We ran GAM on KGaSi [P-6m2] (remark: doubtful) and found that its average electron effective mass is 0.34 m0.
When orthorhombic AgCu₂Ir [Pmmm, No. 47] is calculated with optB88-vdW, the E_f is 0.20 eV/atom.
We ran AK13 on rhombohedral Ag₂Cl₆SnSr [R3, No. 146] and found that its calculated band gap Eg is 4.22 eV.
Experimentally, unstrained MoTe2 (P63/mmc) has a smallest direct gap of 1.03 eV (room-temperature photoluminescence). When 2H-MoTe2 [P63/mmc] (+1.5% uniaxial strain along [1-100]) is calculated with DFT-HSE06, the calculated direct gap Eg,dir is 1.342 eV.
When orthorhombic Cl₇RbSc₂ [Cmmm, No. 65] (+1.5% biaxial strain in the (001) plane) is calculated with r²SCAN+D3(BJ), the ΔE vs. the undeformed cell is 3.696 meV/atom and the mean in-plane stress (negative in compression) is 1.466 GPa.
When orthorhombic Ba₃O₇Ti₂ [Fmm2, No. 42] is calculated with rev-vdW-DF2, the calculated band gap Eg is 2.31 eV.
We ran rVV10 on hexagonal MoSe₄V [P6̄m2, No. 187] and found that its total magnetic moment per atom is 0.16 μB/atom.
We ran r²SCAN+D3(BJ) on hexagonal AgC₃FLa₂O₉ [P6̄m2, No. 187] and found that its average electron effective mass is 0.82 m0.
We ran DFT-PBEsol on hexagonal AuGeSr [P6̄m2, No. 187] (remark: doubtful: differences from other cells or methods may come from unequal k-meshes, smearings or other settings; without LO-TO splitting) and found that its highest optical phonon frequency at Γ is 178 cm^-1.
When D022 NbAl3 [I4/mmm] (-2.4% biaxial strain in the (110) plane) is calculated with DFT-HSE06, the electronic DOS in a window of about ±0.2 eV centered on the Fermi energy is 0.112 states/eV per atom, the ΔE vs. the undeformed cell is 21.30 meV/atom and the mean in-plane stress (negative in compression) is -9.500 GPa.
We ran DFT-r2SCAN on monoclinic Pb₃Se₂Te₃Zn₂ [Cm, No. 8] and found that its average electron effective mass is 0.23 m0.
When orthorhombic Co₆Cu₃NbTa₂ [Immm, No. 71] is calculated with PET-OMat-S (machine-learned potential), the bulk modulus is 208 GPa.
We ran rVV10 on rhombohedral titanium monofluoride [R3̄m, No. 166] (-1% biaxial strain in the (0001) plane) and found that its calculated band gap Eg is 0.00 eV.
As measured, unstrained BAs (zinc blende, F-43m) has a highest zone-centre phonon of 697.7 cm⁻¹ (single crystal, Raman spectroscopy). When cubic boron arsenide (-3% uniaxial strain along [001]) is calculated with HISS (remark: without LO-TO splitting), the highest optical phonon frequency at Γ is 755 cm^-1.
We ran DFT-HSE06 on LiHf2N3 [P-3m1] and found that its calculated direct gap Eg,dir is 3.786 eV.
We ran vdW-DF-cx on trigonal CrFe₂Ir₉ [P3̄m1, No. 164] (remark: doubtful: it includes the strain energy of another functional's geometry) and found that its alloy formation enthalpy from the Pm3̄m parent compounds FeIr₃ and CrIr₃ is -6.255 meV/atom.
When PbSnS2 [C2/m] is calculated with DFT-r2SCAN, the frequency of the lowest Γ-point optical mode (negative values denote imaginary frequencies) is -68.76 cm^-1.
We ran DFT-r2SCAN on ZnIn4N4S [R3m] (+1% biaxial strain in the (0001) plane) and found that its frequency of the lowest Γ-point optical mode (negative values denote imaginary frequencies) is 44.16 cm^-1.
We ran DFT-r2SCAN on K2SnHfSe4 [P2/m] (+1.12% shear strain between [100] and [010]) (remark: without LO-TO splitting) and found that its highest optical phonon frequency at Γ is 184 cm^-1.
We ran DFT-HSE06 on tetragonal MnNb₄ [I4/m, No. 87] (+3% biaxial strain in the (001) plane) (remark: without LO-TO splitting) and found that its highest optical phonon frequency at Γ is 237 cm^-1.
We ran DFT-HSE06 on trigonal Be₂Mg₂SSe₃ [P3m1, No. 156] and found that its calculated band gap Eg is 3.97 eV.
When VFe2Cu [I-4m2] (on the lattice of VCuPd2) is calculated with DFT-r2SCAN (remark: doubtful), the nearest-neighbor distance averaged over all atoms is 2.622 Å and the average nearest-neighbor distance at the 12-coordinate Fe site is 2.692 Å.
When trigonal S₃TaTeW [P3m1, No. 156] (+1% uniaxial strain along [1-100]) is calculated with AM05, the calculated band gap Eg is 0.00 eV.
When Al3NP2 [C222] is calculated with DFT-PBEsol, the bulk modulus is 112 GPa.